Calculated properties

* B4 magnesium selenide: GGA-PBE calculated bandgap 2.55 eV; vs measured: MgSe (zinc blende, F-43m): band gap = 4.05 eV (300 K)
* iron mononitride (space group I4/mmm): revPBE electronic density of states near the Fermi level (within about 0.4 eV) 1.091 states/eV per atom, max. atomic spin moment ms 2.055 Bohr magnetons
* SrFeCO2 (space group P4/mmm): DFT-LDA electronic density of states near the Fermi level (within about 0.2 eV) 0.395 states/eV per atom, spin polarization ratio near the Fermi energy -3.98 %, max. atomic spin moment ms 1.754 Bohr magnetons
* SnGe2Se3 (space group Cm), +1.6% biaxial strain in the (001) plane: GGA-PBEsol strain energy Es 2.803 meV atom⁻¹, ⟨σ∥⟩ (tension positive) 1.188 GPa
* PbZnBiCl (space group P-6m2), -1% biaxial strain in the (0001) plane: rev-vdW-DF2 (remark: doubtful) strain energy Es 2.321 meV atom⁻¹
* cotunnite-type CaH2 (space group Pnma): optB88-vdW conduction-band effective mass 0.76 m_e
* SnO2 (space group P42/nmc): HSE06 hybrid DFT calculated bandgap 2.48 eV; vs measured: SnO2 (phase not stated): band gap = 3.6 eV (bulk, approximate)
* Cs2Ge2Cl3Br3 (space group P-4m2): GGA-PBE hole effective mass (harmonic mean over directions) 0.094 m_e
* Ba2Mn3As2O2 (space group I-4m2): GGA-PBE total magnetic moment per atom 0.47 μ_B/atom
* spinel magnesium gallate, at 3 GPa: GGA-PBEsol total (electronic + ionic) dielectric constant 9.8; vs measured: MgGa2O4 (spinel, Fd-3m) at ambient pressure: static permittivity = 11.7
* SnGe3O8 (space group Immm), -0.8% uniaxial strain along [010]: GGA-PBEsol calculated Eg (direct) 1.231 eV
* BaAg2TiSe4 (space group I222), -1% biaxial strain in the (001) plane: PET-MAD-S 1.6 (machine-learned potential) cell volume per atom 26.9 A^3/atom
* In3GaTe2Se2 (space group P3m1), +3% biaxial strain in the (0001) plane: B3LYP (remark: doubtful: the step to a band edge, which was taken from another method's bands, may not hold here) calculated Eg (direct) 0.167 eV
* MnFePt6 (space group Fm-3m): GGA-PBE electronic density of states near the Fermi level (within about 0.2 eV) 0.885 states/eV per atom, spin polarization ratio near the Fermi energy -2.14 %, Voigt–Reuss–Hill shear modulus 88.82 GPa, Hill Young's modulus EH 234.9 GPa, c11 307.7 GPa, c12 177.1 GPa
* HfZrN2 (space group P-6m2), -0.5% uniaxial strain along [1-100]: LAK (remark: doubtful) Fermi velocity averaged over the Fermi surface 4.605 10⁵ m/s
* LuBi2FeO6 (space group R3): rSCAN max. atomic spin moment ms 4.094 Bohr magnetons
* AuIn2Sn2 (space group C2/c), +3.6% uniaxial strain along [001]: r2SCAN meta-GGA (remark: doubtful) strain energy Es 3.869 meV atom⁻¹
* Cs4HfSnCl12 (space group R-3m), +3% biaxial strain in the (10-10) plane: HSE06@PBE calculated Eg (direct) 4.321 eV
* SnSiO4 (space group Cmmm), -1.6% biaxial strain in the (100) plane: GGA-PBE (remark: without LO-TO splitting) highest-frequency Γ mode without LO–TO splitting 835 cm^-1
* ferroelectric orthorhombic zirconium dioxide, -1.5% biaxial strain in the (001) plane: CHGNet 0.3.0 (machine-learned potential) cell volume per atom 11.6 A^3/atom; vs measured: unstrained ZrO2 (Pca21): volume = 11.28 Å³/atom (diffraction)
* thiospinel CuTi2S4 (space group Fd-3m), +2% biaxial strain in the (001) plane, other dimensions held: DFT-LDA (remark: doubtful) electronic density of states near the Fermi level (within about 0.4 eV) 0.463 states/eV per atom
* La2Ni8InGa (space group P-6m2): GGA-PBEsol cell volume per atom 15.1 A^3/atom
* sudburyite (palladium antimonide) (space group P63/mmc), +4.5% biaxial strain in the (10-10) plane: revTPSS cell volume per atom 20.7 A^3/atom; vs measured: unstrained PdSb (P63/mmc): volume = 20.10 Å³/atom (diffraction)
* BaSrMn2O6 (space group P-6m2): r2SCAN meta-GGA (remark: not the ground state) total magnetic moment per atom 0.60 μ_B/atom
* Al6Se5S (space group Cm): MACE-MPA-0+D3(BJ) (machine-learned potential) Voigt–Reuss–Hill shear modulus 21.76 GPa, Hill Young's modulus EH 54.99 GPa, isotropic Poisson ratio (VRH) 0.263
* Sc2Ge2Te5 (space group P-3m1), at 6 GPa: PBEsol0 calculated Eg (direct) 1.304 eV
* Mo6InS8 (space group R-3), -2.25% biaxial strain in the (0001) plane, other dimensions held: GGA-PBEsol (remark: doubtful) electronic density of states near the Fermi level (within about 0.4 eV) 0.479 states/eV per atom
* BaPb3Al2Ta2O12 (space group I4mm): r2SCAN meta-GGA (remark: doubtful) conduction-band effective mass 0.45 m_e
* Pb3ZrTi2O9 (space group P4mm), -1.5% biaxial strain in the (001) plane: GGA-PBE calculated bandgap 1.53 eV
* Cd3ZnS4 (space group P-43m), -0.5% biaxial strain in the (001) plane: GGA-PBEsol (remark: without LO-TO splitting) highest-frequency Γ mode without LO–TO splitting 299 cm^-1
* Cd3S2Se (space group I-4m2): HSE06@PBE calculated Eg (direct) 1.771 eV
* HfPtS2Se2, two-dimensional structure: PBE0@PBE (remark: doubtful) ionization energy 6.62 eV